Computed values

At the r2SCAN meta-GGA level, Ga3AlN4 (space group Pm) shows a volume of 11.2 Å³ per atom. According to r2SCAN meta-GGA, NbLaSi (space group P4/nmm, No. 129) has a resistivity at 300 K of a square wire 8 nm wide in r2SCAN, with any correction for spin-orbit coupling of 62.6 μΩ cm, a Drude lifetime of the electrons at 300 K in r2SCAN, with any correction for spin-orbit coupling of 11.1 fs, a phonon-limited resistivity at 77 K by Ziman's formula in r2SCAN, with any correction for spin-orbit coupling of 10.18 μΩ cm, a plasma energy in r2SCAN, with any correction for spin-orbit coupling of 2.87 eV, a rise of the phonon-limited resistivity with temperature at 300 K in r2SCAN, with any correction for spin-orbit coupling of 0.353 % per K and a ratio of the highest to the lowest resistivity by direction of 2.36. According to HSE06 hybrid DFT, ZnN2H4Te (space group P2_1, No. 4) has a calculated band gap of 3.34 eV. At the r²SCAN+D4 level, rhombohedral Sb2Se3 shows a density of 5.83 g/cm³ and an energy above competing phases of 19 meV/atom. In experiments on Sb2Se3 (Pnma), the density is 5.81 g/cm³ (300 K). At the r²SCAN+U level, MnZnF6 (space group R-3, No. 148) shows a net moment of 0.38 μB per atom. As measured, MnZnF6 (R-3) has a saturation moment per atom of 0.359 μB (LiSbF6 type, 4.2 K, magnetization vs 1/H). At the HSE06 hybrid DFT level, Li4Ni3FeP4O16 (space group Pm, No. 6) (remark: without scattering by spins) shows a lattice thermal conductivity along a at 300 K by the Boltzmann equation in HSE06 of 3.68 W/(m K), a lattice thermal conductivity along b at 300 K by the Boltzmann equation in HSE06 of 4.13 W/(m K), a lattice thermal conductivity along c at 300 K by the Boltzmann equation in HSE06 of 3.14 W/(m K), a mean lattice thermal conductivity with one isotope of each element at 300 K by the Boltzmann equation in HSE06 of 3.67 W/(m K) and a lattice thermal conductivity in its best direction at 300 K by the Boltzmann equation in HSE06 of 4.13 W/(m K). At the r2SCAN meta-GGA level, the ScDyS3 (001) surface (space group Pnma, No. 62) shows a surface energy of 0.87 J/m². According to HSE06 hybrid DFT, Te4O9 (space group R-3) has a calculated least direct gap of 3.80 eV. At the r2SCAN meta-GGA level, YSi2 (space group P6/mmm, No. 191) shows a spin polarisation of the current, negative for the minority spin of 0.00 %, a lowest plasma frequency of any direction of 5.37 eV, a highest plasma frequency of any direction of 7.85 eV, a resistivity times mean free path of 8.1 10⁻¹⁶ Ω m², a resistivity times mean free path, along the best axis of 6.9 10⁻¹⁶ Ω m² and a resistivity times mean free path, along the worst axis of 12.7 10⁻¹⁶ Ω m². At the DD-r²SCANH with spin-orbit coupling level, CdK2O2 (space group Pbcn, No. 60) shows an excess of the least direct gap over the band gap by DD-r2SCANH of 0.06 eV. At the r2SCAN meta-GGA level, TbNiGa (space group Pnma) shows a shear modulus of 26 GPa and a Young's modulus of 71 GPa. According to perturbation theory (r²SCAN), InLa3Te6 (space group Cmc2_1, No. 36) has an electronic permittivity, as AMSET was given it of 8.5. At the an optimally tuned hybrid with spin-orbit coupling level, beta-TaON (space group P21/c) shows a calculated band gap of 2.99 eV. As measured, it has a band gap of 2.5 eV. According to HSE06 hybrid DFT, ZnCu2GeTeS3 (space group P1, No. 1) has a calculated least direct gap of 1.49 eV and a calculated band gap with spin-orbit coupling of 1.43 eV. At the anisotropic Eliashberg theory in r²SCAN level, Tm3N2S (space group P-3m1, No. 164) shows a superconducting temperature by anisotropic Eliashberg theory in r2SCAN of 0.0 K. According to r2SCAN meta-GGA, Cu3YSe3 (space group R-3, No. 148) has an electronic permittivity of 9.83, a lowest optical vibration at Γ of 52 cm⁻¹, a highest vibration at Γ, with the longitudinal shift of 229 cm⁻¹ and a mean frequency of the polar vibrations of 137 cm⁻¹. According to r²SCAN, with independent particles, Ba8Sb10O27 (space group R-3, No. 148) has a film's extinction coefficient k at 248 nm of 0.74 and a film's refractive index n at 248 nm of 2.21. According to r2SCAN meta-GGA, Al3Ba3N5 (space group P-1, No. 2) has a calculated band gap of 2.10 eV. According to AMSET without the carriers' screening of phonons (r²SCAN's bands fitted to HSE06's, with spin-orbit coupling), Zn3BeTe4 (space group I-42m) (temperature: 900, bands: hse06, carriers: holes, doping: 19) has a Seebeck coefficient with 10¹⁹ holes per cm³ at 900 K by AMSET of 414 μV/K, a peak power factor with holes at 900 K by AMSET of 19.7 μW/(cm K²), a peak power factor with holes at 900 K by AMSET along the best axis of 19.9 μW/(cm K²), a ratio of the best axis's peak power factor with holes at 900 K by AMSET to the worst axis's at that doping of 1.0 and a peak figure of merit with holes at 900 K for an assumed lattice of 0.98. At the r²SCAN+U with the gap of HSE06, with independent particles level, V2MgO6 (space group P-1, No. 2) (gap: HSE06, wavelength: 225, period: 91, width: 27, height: 136) shows a film's refractive index n at 225 nm of 2.74 and a film's extinction coefficient k at 225 nm of 1.24. According to r²SCANh, BaSCNCl (space group P2_1/m, No. 11) has a calculated least direct gap of 5.34 eV, a calculated band gap with spin-orbit coupling of 5.21 eV, a density of 3.26 g/cm³ and an energy above competing phases of 89 meV/atom. According to r2SCAN meta-GGA, the Cu4Rh (231) surface (space group I4/m, No. 87) has a work function of 4.76 eV. At the r²SCAN+rVV10 level, CrSeCl (space group Pmmn, No. 59) shows a volume of 21.4 Å³ per atom. According to anisotropic Eliashberg theory in r²SCAN, ScGe2 (space group Cmcm, No. 63) has a superconducting temperature by anisotropic Eliashberg theory in r2SCAN, with any correction for spin-orbit coupling of 1.3 K. At the r²SCAN+U level, MgMo2O5 (space group Cmcm) shows a volume of 12.6 Å³ per atom. At the Meep, on r²SCAN+rVV10 level, Al2ZnTi (space group P4/mmm, No. 123) shows a contrast of the mask's dense lines of 90.7 % and a mask's difference in best focus between two pitches of 13.0 nm. According to r2SCAN meta-GGA, AlZn2AgSe4 (space group I-42m, No. 121) has a shear modulus of 24 GPa and a Young's modulus of 64 GPa. According to HSE06 hybrid DFT, wolframite-type ScTaO4 (space group P2/c) has a volume of 11.6 Å³ per atom. At the r2SCAN meta-GGA level, the Ga2Ta (021) surface (space group Cmcm, No. 63) shows a surface energy of 1.82 J/m². According to HSE06 hybrid DFT, GaHg2AgS4 (space group I-42m, No. 121) (remark: without LO-TO splitting) has a top optical phonon of 336 cm⁻¹. At the r2SCAN meta-GGA level, MnP-type CrP (space group Pnma) (no spin) shows a volume of 12.0 Å³ per atom. Measurements on CrP (Pnma) find a volume of 12.47 Å³/atom (diffraction). At the r2SCAN meta-GGA level, beta-FeBiO3 shows a density of 8.70 g/cm³, an energy above competing phases of 31 meV/atom and a cohesive energy of 4.55 eV/atom. Experimentally, FeBiO3 (R3c) has a density of 8.4 g/cm³.